Formula & Symmetry & Method & Result & experiment \\
\hline
HfMoN2 & C2/m & PET-OMAD-S (machine-learned potential) & ΔH_f -1.10 eV per atom & - \\
hexagonal Gd2O3 & P-3m1, #164 & CHGNet 0.3.0 (machine-learned potential) & cell volume per atom 14.5 Å3/atom & Gd2O3 (Ia-3): volume 15.80 Å³/atom (293 K, diffraction) \\